When Pd1 Pt1 Si4 Ti2 (space group Pm, no. 6) (-1% uniaxial strain parallel to [010]) is calculated with r2SCAN meta-GGA, the electronic density of states near the Fermi level (within about 0.2 eV) is 0.379 states/eV per atom, the energy difference ΔE with respect to the unstrained lattice is 0.384 meV atom⁻¹ and the uniaxial stress (+ tensile, − compressive) is -0.784 GPa.

We ran DFT (PBE) on Co2 Ni4 Pd1 (space group R-3m, no. 166) (remark: doubtful) and found that its electronic density of states near the Fermi level (within about 0.2 eV) is 1.372 states/eV per atom.

We ran PBE+D3(BJ) on Mo1 Pt1 S4 (space group P-6m2, no. 187) and found that its electronic density of states near the Fermi level (within about 0.2 eV) is 0.537 states/eV per atom.

When CoPbH3 (space group Cmcm) (-1.2% biaxial strain in the (010) plane) is calculated with DFT-LDA, the electronic density of states near the Fermi level (within about 0.2 eV) is 0.371 states/eV per atom, the energy difference ΔE with respect to the unstrained lattice is 1.975 meV atom⁻¹ and the mean in-plane stress (negative in compression) is -2.454 GPa.

When ordered Hf0.5Ti0.5B2 (space group P6/mmm, no. 191) is calculated with r2SCAN meta-GGA, the electronic density of states near the Fermi level (within about 0.2 eV) is 0.120 states/eV per atom.

When As2 Hg2 Sr1 (space group P-3m1, no. 164) is calculated with DFT (PBEsol), the electronic density of states near the Fermi level (within about 0.2 eV) is 0.076 states/eV per atom.

We ran MS2 on Ag1 Co2 Ir1 (space group P4/mmm, no. 123) and found that its electronic density of states near the Fermi level (within about 0.2 eV) is 0.683 states/eV per atom, its average Fermi velocity is 4.320 10⁵ m/s, its spin polarisation of the electronic states near the Fermi level is -41.98 % and its maximum local spin moment is 2.149 Bohr magnetons.

When brucite-type H2CoO2 (biaxially strained by +1.6% in the (0001) plane) is calculated with r2SCAN+rVV10 (remark: doubtful: the average over energy may be far from the value at the Fermi level itself, and can even change the other way), the electronic density of states near the Fermi level (within about 0.2 eV) is 1.056 states/eV per atom.

We ran RPBE+D3 on Cu1 In1 O1 Te1 (space group Pmm2, no. 25) (pressurized to 1 GPa) and found that its electronic density of states near the Fermi level (within about 0.2 eV) is 0.306 states/eV per atom and its average Fermi velocity is 4.005 10⁵ m/s.

We ran r2SCAN meta-GGA on Mo1 N2 Zr1 (space group P-6m2, no. 187) (biaxially strained by +1% in the (10-10) plane) and found that its electronic density of states near the Fermi level (within about 0.2 eV) is 0.322 states/eV per atom, its energy difference ΔE with respect to the unstrained lattice is 3.158 meV atom⁻¹ and its mean in-plane stress (negative in compression) is 4.970 GPa.

We ran revPBE on Au1 Zn2 (space group I4/mmm, no. 139) (+2.25% uniaxial deformation along [110], cell otherwise fixed) and found that its electronic density of states near the Fermi level (within about 0.2 eV) is 0.268 states/eV per atom and its average Fermi velocity is 11.92 10⁵ m/s.

We ran PBE+D3(BJ) on Ga1 In1 P1 Sb1 (space group R3m, no. 160) (-1.6% uniaxial strain parallel to [0001]) and found that its electronic density of states near the Fermi level (within about 0.2 eV) is 0.144 states/eV per atom, its energy difference ΔE with respect to the unstrained lattice is 1.831 meV atom⁻¹ and its uniaxial stress (+ tensile, − compressive) is -1.420 GPa.

We ran r2SCAN meta-GGA on N2 Ti1 W1 (space group P-6m2, no. 187) and found that its electronic density of states near the Fermi level (within about 0.2 eV) is 0.160 states/eV per atom and its average Fermi velocity is 2.592 10⁵ m/s.

We ran rev-vdW-DF2 on Br3 Cl3 Cr1 Mn1 (space group R3, no. 146) and found that its electronic density of states near the Fermi level (within about 0.2 eV) is 0.646 states/eV per atom, its spin polarisation of the electronic states near the Fermi level is 99.95 % and its maximum local spin moment is 3.643 Bohr magnetons.

We ran PBE+SOC on Hf1 Mn1 V1 (space group Imma, no. 74) (+2% uniaxial strain parallel to [001]) and found that its electronic density of states near the Fermi level (within about 0.2 eV) is 0.711 states/eV per atom.

We ran DFT-LDA on CsCl-type YZn and found that its electronic density of states near the Fermi level (within about 0.2 eV) is 1.165 states/eV per atom, its average Fermi velocity is 2.769 10⁵ m/s, its Hill shear modulus is 35.32 GPa, its aggregate Young's modulus Y (VRH) is 90.99 GPa, its C11 is 102.7 GPa and its C12 is 55.98 GPa. In the lab, it shows a C11 of 99.7 GPa (single crystal, single-crystal measurement) and a C12 of 46.5 GPa (single crystal, single-crystal measurement).

When ordered Ta0.5Nb0.5Ru (space group P4/mmm, no. 123) is calculated with DFT-LDA, the electronic density of states near the Fermi level (within about 0.2 eV) is 1.094 states/eV per atom and the average Fermi velocity is 4.584 10⁵ m/s.

We ran DFT (PBEsol) on InSr2VO6 (space group P4/mmm) and found that its electronic density of states near the Fermi level (within about 0.2 eV) is 0.080 states/eV per atom.

We ran r2SCAN meta-GGA on FeNiP2Br2 (space group Pm) (at 3 GPa) and found that its electronic density of states near the Fermi level (within about 0.2 eV) is 0.514 states/eV per atom.

When Co3 Mn2 Ni3 (space group Pmm2, no. 25) (under +6.75% shear between [100] and [001]) is calculated with DFT (PBE), the electronic density of states near the Fermi level (within about 0.2 eV) is 1.453 states/eV per atom, the spin polarisation of the electronic states near the Fermi level is 20.15 % and the maximum local spin moment is 2.328 Bohr magnetons.

We ran DFT (PBEsol) on Ta2TiVGe4 (space group P2/m) and found that its electronic density of states near the Fermi level (within about 0.2 eV) is 0.700 states/eV per atom, its spin polarisation of the electronic states near the Fermi level is 6.61 % and its maximum local spin moment is 0.769 Bohr magnetons.

When Mo1 S3 Se1 Sn1 (space group P3m1, no. 156) is calculated with r2SCAN+rVV10, the electronic density of states near the Fermi level (within about 0.2 eV) is 0.261 states/eV per atom.

When Al4 Ni3 Pt1 (space group P4/mmm, no. 123) (under +5.4% shear between [001] and [110]) is calculated with DFT-LDA, the electronic density of states near the Fermi level (within about 0.2 eV) is 0.400 states/eV per atom.

When Co2AgSn (space group Fm-3m) is calculated with DFT (PBE) (remark: not the ground state), the electronic density of states near the Fermi level (within about 0.2 eV) is 1.299 states/eV per atom, the average Fermi velocity is 2.731 10⁵ m/s, the spin polarisation of the electronic states near the Fermi level is -56.21 %, the maximum local spin moment is 0.881 Bohr magnetons, the Drude ħω_p (rms average over x, y and z) is 5.290 eV and the direction-averaged resistivity scaling figure of merit (ρ0λ) is 6.954 10⁻¹⁶ Ω m².

When W2Ti2Si3Ge (space group Pm) is calculated with DFT (PBEsol), the electronic density of states near the Fermi level (within about 0.2 eV) is 0.447 states/eV per atom.

We ran DFT (PBE) on RhAg2Cu2Al5 (space group Cm) (+3% shear strain between [001] and [010]) and found that its electronic density of states near the Fermi level (within about 0.2 eV) is 0.262 states/eV per atom, its energy difference ΔE with respect to the unstrained lattice is 2.071 meV atom⁻¹ and its shear stress σs is 1.409 GPa.

We ran r2SCAN+rVV10 on C1 Pt1 Si1 Sn1 (space group P3m1, no. 156) (biaxially strained by +1.5% in the (0001) plane, cell otherwise fixed) and found that its electronic density of states near the Fermi level (within about 0.2 eV) is 0.298 states/eV per atom.

When Co1 Ge1 Pt3 Si3 (space group Pm, no. 6) (biaxially strained by +2% in the (010) plane, cell otherwise fixed) is calculated with vdW-DF-cx, the electronic density of states near the Fermi level (within about 0.2 eV) is 0.306 states/eV per atom, the energy difference ΔE with respect to the unstrained lattice is 13.77 meV atom⁻¹ and the mean in-plane stress (negative in compression) is 7.288 GPa.

We ran DFT (PBEsol) on Ge3 Mo1 Si3 W2 (space group I4mm, no. 107) and found that its electronic density of states near the Fermi level (within about 0.2 eV) is 0.176 states/eV per atom.

We ran DFT (PBE) on Co1 Pt1 (space group Pm-3m, no. 221) and found that its electronic density of states near the Fermi level (within about 0.2 eV) is 1.630 states/eV per atom, its average Fermi velocity is 2.445 10⁵ m/s, its spin polarisation of the electronic states near the Fermi level is -86.55 % and its maximum local spin moment is 1.956 Bohr magnetons. Measurements on Co1 Pt1 (P4/mmm) find an ordered moment of 1.7 μB (powder, for Co, neutron diffraction).

When MoSi2-type Ti2Zn is calculated with WC, the electronic density of states near the Fermi level (within about 0.2 eV) is 0.981 states/eV per atom and the average Fermi velocity is 2.753 10⁵ m/s.

When LiInSnSb2 (space group P-4m2) is calculated with DFT (PBE), the electronic density of states near the Fermi level (within about 0.2 eV) is 0.409 states/eV per atom.